Within HSE06, Mn6NiBi2 [#189] (remark: not the ground state; doubtful: it relaxed to a cell whose proportions differ from the given one's by over 8%) is found to have a volume of 21 Å^3/atom.
chalcostibite CuSbS2 [Pnma] (at 4.5 GPa) was studied in PBEsol, where its volume equals 19 Å^3/atom. In experiments on CuSbS2 (Pnma) at ambient pressure, the volume is 20.69 Å³/atom (diffraction).
Within PET-OMat-S (machine-learned potential), Nb5Cu2 [#139] is found to have a volume of 17 Å^3/atom.
Ge5STe4 [#44] was studied in r2SCAN, where its volume equals 26 Å^3/atom.
Within vdW-DF2, LaMo2SiGeC [#99] is found to have a volume of 18 Å^3/atom.
GdOF [#67] was studied in r2SCAN, where its volume equals 12 Å^3/atom.
B2Sc3N4P [I-4m2] was studied in r2SCAN, where its volume equals 12 Å^3/atom.
V10CuAu [#12] was studied in PET-OMat-S (machine-learned potential), where its volume equals 14 Å^3/atom.
Zr6RuS [#2] was studied in MACE-MPA-0 (machine-learned potential), where its volume equals 21 Å^3/atom.
Within OFR2, SnCdTeSe [#123] is found to have a volume of 27 Å^3/atom.
CaCo2Ge2 [I4/mmm] was studied in PBEsol, where its volume equals 16 Å^3/atom.
Within r2SCAN, FrAg2CuS2 [#12] is found to have a volume of 31 Å^3/atom.